Computed values

α-MgH2 (P42/mnm), -1% uniaxial strain along [110] / AM05 / volume 10.1 Å³ per atom; vs measured: unstrained MgH2 (P42/mnm): volume = 10.27 Å³/atom (diffraction)
B2PSb (R3m, #160) / rev-vdW-DF2 (remark: without LO-TO splitting) / highest zone-center phonon 746 cm⁻¹
GaInN2 (P3m1, #156) / PBEsol / volume 13.4 Å³ per atom
CdZnS2 (P-4m2) / PET-OMAD-S (machine-learned potential) (remark: without LO-TO splitting) / highest zone-center phonon 304 cm⁻¹